Experimentally, ZnO (P63mc) has a shear modulus of 44 GPa (wurtzite, ceramic) and a Young's modulus of 123 GPa (298 K, isotropic average from single-crystal elastic constants). r2SCAN gives wurtzite ZnO (P63mc) a modulus of elasticity in shear of 42 GPa and a Young's modulus of 115 GPa.

r²SCAN+U predicts that MgFeO(BO₃) (Pnma, No. 62) has a ΔHf of -2.5 eV/atom.

r²SCAN, with independent particles gives Nb2Se3 (P21/m) a k_film(365 nm) of 1.75 and a n_film(365 nm) of 3.04.

r²SCAN+U gives CuPO₃F (P-1, No. 2) a modulus of elasticity in shear of 18 GPa and a Young's modulus of 47 GPa.

r²SCAN+D4 gives Nb₂C (P-3m1, No. 164) a net spin moment of 0.0 μB per atom.

Measurements on MgSiO3 (enstatite, Pbca) find a band gap of 8.8 eV (300 K, normal-incidence specular reflectance). HSE06 gives high-temperature clinoenstatite (MgSiO₃) a computed direct band gap of 6.78 eV.

r²SCAN+rVV10 gives CdZn3Te4 (P-43m) an a-axis lattice thermal conductivity at 300 K (r2SCAN, phonon BTE) of 7.75 W/mK, a b-axis lattice thermal conductivity at 300 K from the Boltzmann transport equation with r2SCAN of 7.75 W/mK, a c-axis phonon thermal conductivity κph at T = 300 K (Boltzmann transport equation, r²SCAN meta-GGA) of 7.75 W/mK, a phonon mean free path at 50% cumulative lattice thermal conductivity at 300 K (BTE, r2SCAN) of 158.0 nm, a directionally averaged lattice thermal conductivity κl at 300 K for a monoisotopic composition (Peierls–Boltzmann equation, r2SCAN) of 7.93 W/mK and a four-phonon contribution to the total scattering rate of heat-carrying phonons at 300 K (BTE, r2SCAN) of 22.1 %.

r²SCAN+rVV10 predicts that KBa4O5 (Immm) has a difference in reflectivity between polarization directions at a wavelength of 633 nm of 60 points.

HSE06 predicts that GeO (P2₁2₁2₁, No. 19) has a computed direct band gap of 1.68 eV, a ρ of 4.67 g/cm^3 and an energy relative to competing phases of 177 meV atom⁻¹.

In experiments on As (Cmce), the volume is 22.43 Å³/atom (diffraction). r2SCAN predicts that As (R-3m) has an average volume per atom of 28 Å^3/atom.

r²SCAN+rVV10 predicts that In₄As₃P (P-43m, No. 215) has a ρ of 5.41 g/cm^3, an energy relative to competing phases of 3 meV atom⁻¹ and an E_coh of 3.27 eV/atom.

r2SCAN gives La₃Ga₅O₁₂ (Ia-3d, No. 230) a ρ of 6.26 g/cm^3, an energy relative to competing phases of -1 meV atom⁻¹ and an E_coh of 5.75 eV/atom.

r²SCAN+rVV10 predicts that ZnGa₄As₄S (R3m, No. 160) has a bulk elastic modulus of 75 GPa.

r²SCAN+rVV10 predicts that PbSn₄Te₅ (110) (I4/mmm, No. 139) has a VBM depth below vacuum of 4.4 eV.

r2SCAN predicts that the (112) surface of Hf3Al2 (P42/mnm) has a surface energy of 2.0 J/m².

r²SCAN, quasi-harmonic to first order predicts that MgSb₄O₉ (P2/c, No. 13) has a thermal expansion coefficient along the c axis at 300 K calculated with r2SCAN of 2.7 10⁻⁶/K.

AMSET without the carriers' screening of phonons (r²SCAN's bands fitted to HSE06's, with spin-orbit coupling) predicts that Mg2GeO4 (Fd-3m) has an AMSET-calculated electron mobility μe at 900 K of 14 cm²/Vs, a peak n-type thermoelectric power factor S²σ at 900 K from AMSET of 2.4 μW/(cm K²), an n-type Seebeck coefficient S (10¹⁹ cm⁻³, 900 K, AMSET) of -279 uV/K, a maximum n-type thermoelectric figure of merit at 900 K for an assumed κL of 0.18, an AMSET electron mobility along the second-best axis at 900 K of 14 cm²/Vs and a 1/τ_POP (electrons, pure crystal, 900 K) of 335.1 per ps.

r2SCAN predicts that FeCo₃Ge (R3m, No. 160) has an average volume per atom of 11 Å^3/atom.

anisotropic Eliashberg theory in r²SCAN predicts that Sc₂N (Fd-3m, No. 227) (spin-orbit: if heavy) has a Tc (anisotropic Eliashberg, r2SCAN, any SOC correction included) of 0.3 K.

r2SCAN gives ZrCu₄Al₂ (I4/mmm, No. 139) a bulk elastic modulus of 145 GPa.

HSE06 gives Cd₂Si₂As₃P (C2, No. 5) an average volume per atom of 23 Å^3/atom.

r2SCAN predicts that ScZr₂Sb (Cmcm, No. 63) has a bulk elastic modulus of 86 GPa.

phonons alone in r²SCAN, at 300 K gives Sc₂BC₂ (I4/mmm, No. 139) (spin-orbit: if heavy) a phonon-limited electrical resistivity at 300 K (r2SCAN, including any spin-orbit correction) of 20.33 μΩ·cm and a r2SCAN electron mean free path at 300 K, including any spin-orbit correction of 8.0 nm.

r²SCANh gives TiSb₁₂O₂₀ (I23, No. 197) a computed band-gap energy of 3.4 eV.